Simulation summary

Cu2ZrSc3 in P4/mmm ((001) plane strained biaxially by +2.4%) was studied in DFT (r2SCAN) (remark: doubtful), where its strain energy equals 9.964 meV atom⁻¹.
Within DFT (r2SCAN), MoCr2Nb2Ta in Cmmm is found to have an electronic density of states near the Fermi level (within about 0.2 eV) of 0.765 states/eV per atom.
Within DFT (r2SCAN), YScSe2 in P4/mmm is found to have a formation energy from the elements of -1.9 eV per atom.
Within PET-OMAD-S+D3(BJ) (machine-learned potential), H4SnP2F2 in C2/m ((001) plane strained biaxially by -3%) is found to have a lowest Γ-point phonon frequency excluding acoustic modes (imaginary reported as negative) of 46.88 1/cm.
WSe3 in Pm-3m (+0.8% biaxial strain in the (001) plane) was studied in GFN1-xTB (tight binding) (remark: without LO-TO splitting), where its highest optical phonon frequency at Γ equals 270 1/cm.
Ga2ZnS2Te2 in C2 was studied in DFT (PBEsol), where its bulk modulus equals 41 GPa.
Within DFT (PBEsol), Y2ZnNi3 in R-3m is found to have an average volume per atom of 16 A^3/atom.
Within GLLB-SC, RuAsTe in P21/c is found to have a calculated energy gap of 0.4 eV.
CaBaPF in P4/nmm was studied in BEEF-vdW, where its formation energy from the elements equals -2.2 eV per atom.
BiInO4 in Cmmm was studied in DFT (PBEsol), where its bulk modulus equals 148 GPa.
Sn2Cu2Ni3Co in Fmmm (pressurized to 3 GPa) was studied in AM05, where its electronic density of states near the Fermi level (within about 0.2 eV) equals 0.441 states/eV per atom.
Within r2SCAN+rVV10, BN in Fmm2 is found to have an average volume per atom of 9 A^3/atom. Experiment gives BN (F-43m) a volume of 5.91 Å³/atom (diffraction).